DFT results

* ordered Cd0.5Hg0.5Te in P3m1, (11-20)-oriented surface, 6.9 Å slab: r²SCAN ionization energy 5.5 eV
* Cd2PI in P3m1, (11-20) surface, 4.3 Å film: GGA-PBE ionization energy 5.5 eV
* monoclinic hafnium oxide, (001)-oriented surface, 5.2 Å slab: GGA-PBEsol ionization energy 7.2 eV
* ordered Sc0.5Ga0.5N in P3m1, (11-20)-oriented surface, 6.7 Å slab: HSE06 ionization energy 5.1 eV
* GeBrI in P3m1, isolated sheet, 1L: LDA (remark: doubtful) ionization energy 6.1 eV
* PbHgTe2 in R3m, isolated sheet, 1L: PBE+D3(BJ) ionization energy 5.2 eV
* CuPt-ordered InAlP2 in R3m, (11-20) surface, 4.0 Å film: HSE06@PBE ionization energy 6.2 eV
* titanium dioxide (TiO2), film with its surfaces parallel to the (001) planes, ~9 Å thick, outermost O replaced by S: HSE06 ionization energy 7.9 eV
* ferroelectric LiNbO3 in R3c, (11-20) surface, 5.1 Å film: HSE06@PBE ionization energy 7.8 eV
* ScGaO3 in R3c, (11-20)-oriented surface, 7.8 Å slab: GGA-PBE ionization energy 6.8 eV
* GaBSb2 in P3m1, (11-20)-oriented surface, 7.9 Å slab: PBE+D3 ionization energy 4.4 eV
* MgCdTe2 in R3m, (11-20) surface, 4.6 Å film: LDA ionization energy 5.9 eV
* Si2CGe in P3m1, (11-20)-oriented surface, 3.5 Å slab: GGA-PBE ionization energy 4.8 eV
* HfTiN2Cl2 in P2_1/m, isolated sheet, 1L: HSE06 ionization energy 7.0 eV
* ordered Ga0.25Al0.75N in P3m1, (11-20)-oriented surface, 6.3 Å slab: GGA-PBEsol ionization energy 5.9 eV
* Ca2Ge2Se3Te3 in Cm, (010)-oriented surface, 4.8 Å slab: PW91 ionization energy 4.9 eV
* W2MoS5Se, neutral S vacancy (site 3 of 5) in a sheet, 27-atom cell: r2SCAN+D3(BJ) (remark: doubtful) ionization energy 5.8 eV
* Ge2SSe in P21/m, sheet, 1 layer: MS2 ionization energy 4.8 eV [measured: Ge2SSe (alloy, Pnma): ionisation energy = 5.6 eV (XPS)]
* ordered W0.5Mo0.5Te2 in C2/m, isolated sheet, 1L: GGA-PBE ionization energy 4.8 eV
* tantalum pentoxide (Ta2O5) in Cmmm, (010)-oriented surface, 6.5 Å slab: GGA-PBEsol ionization energy 5.7 eV
* LuOBiS2 in P4/nmm, isolated sheet, 2-layer-thick film: r2SCAN+rVV10 ionization energy 4.9 eV
* InGa2Al2Sb5 in R3m, (11-20) surface, 6.7 Å film: r²SCAN ionization energy 4.9 eV
* In2GaSb3 in I-4m2, (100) surface, 9.0 Å film: GGA-PBEsol ionization energy 4.5 eV
* Cu3AlIn2O6 in C2/m, (010)-oriented surface, 9.5 Å slab: r²SCAN ionization energy 4.1 eV
* HfSSe, neutral vacant Se site (VSe) in a sheet, 36-atom simulation cell: HSE06 ionization energy 4.9 eV
* BiI3, sheet: WC ionization energy 6.6 eV
* Al2PAs in R3m, (11-20) surface, 5.9 Å film: LDA ionization energy 5.6 eV
* CsAg3S2 in C2/m, (100)-oriented surface, 14.6 Å slab: GGA-PBEsol ionization energy 4.0 eV
* Al4TeSeS2, isolated sheet: HSE06@PBE (remark: doubtful) ionization energy 5.8 eV
* Mg2PCl in P-6m2, (11-20) surface, 11.2 Å film: LDA ionization energy 5.1 eV
* Al2NP in P3m1, (11-20)-oriented surface, 3.5 Å slab: HSEsol ionization energy 6.4 eV
* ordered Sn0.25Si0.75 in Pmn2_1, (100)-oriented surface, slab thickness 10.1 Å, H-passivated: WC ionization energy 4.6 eV